Calculated properties

hexagonal WBe2C2 [No. 194] | the learned potential PET-MAD, at its own relaxed structure and not DFT's | volume per atom (ML potential): 8.16 Å3/atom | MLIP formation energy: -0.219 eV atom⁻¹ | energy relative to competing phases (MLIP): 22 meV per atom
CaGeSi [I-4m2] | the learned potential PET-MAD, at its own relaxed structure and not DFT's | volume per atom (ML potential): 21.73 Å3/atom | MLIP formation energy: -0.421 eV atom⁻¹ | energy relative to competing phases (MLIP): 89 meV per atom
YRhB [I41md] | the learned potential PET-MAD, at its own relaxed structure and not DFT's | volume per atom (ML potential): 16.19 Å3/atom | MLIP formation energy: -0.668 eV atom⁻¹ | energy relative to competing phases (MLIP): 145 meV per atom
Li2Ir2BC [P63/mmc] | the learned potential PET-MAD, at its own relaxed structure and not DFT's | volume per atom (ML potential): 10.67 Å3/atom | MLIP formation energy: -0.236 eV atom⁻¹ | energy relative to competing phases (MLIP): 142 meV per atom
orthorhombic BeOHF [No. 46] | the learned potential PET-MAD, at its own relaxed structure and not DFT's | volume per atom (ML potential): 9.56 Å3/atom | MLIP formation energy: -2.472 eV atom⁻¹ | energy relative to competing phases (MLIP): 10 meV per atom
NaBiO3 [Cmcm] | the learned potential PET-MAD, at its own relaxed structure and not DFT's | volume per atom (ML potential): 13.20 Å3/atom | energy relative to competing phases (MLIP): 43 meV per atom [experiment: NaBiO3 (R-3): volume 14.31 Å³/atom (diffraction)]
rhombohedral Hf3OsPt4In2 [No. 166] | the learned potential PET-MAD, at its own relaxed structure and not DFT's | volume per atom (ML potential): 17.85 Å3/atom | MLIP formation energy: -0.855 eV atom⁻¹ | energy relative to competing phases (MLIP): 82 meV per atom
orthorhombic KAu2Sn3 [No. 63] | the learned potential PET-MAD, at its own relaxed structure and not DFT's | volume per atom (ML potential): 29.21 Å3/atom | MLIP formation energy: -0.144 eV atom⁻¹ | energy relative to competing phases (MLIP): 116 meV per atom
hexagonal Pd2GaTe2 [No. 194] | the learned potential PET-MAD, at its own relaxed structure and not DFT's | volume per atom (ML potential): 21.68 Å3/atom | MLIP formation energy: -0.374 eV atom⁻¹ | energy relative to competing phases (MLIP): 106 meV per atom
hexagonal Pd6Al2Si [No. 189] | the learned potential PET-MAD, at its own relaxed structure and not DFT's | volume per atom (ML potential): 14.42 Å3/atom | MLIP formation energy: -0.773 eV atom⁻¹ | energy relative to competing phases (MLIP): 17 meV per atom
orthorhombic Li4CuB4 [No. 71] | the learned potential PET-MAD, at its own relaxed structure and not DFT's | volume per atom (ML potential): 11.09 Å3/atom | MLIP formation energy: -0.064 eV atom⁻¹ | energy relative to competing phases (MLIP): 133 meV per atom
rhombohedral P4ON6 [No. 160] | the learned potential PET-MAD, at its own relaxed structure and not DFT's | volume per atom (ML potential): 9.26 Å3/atom | energy relative to competing phases (MLIP): 391 meV per atom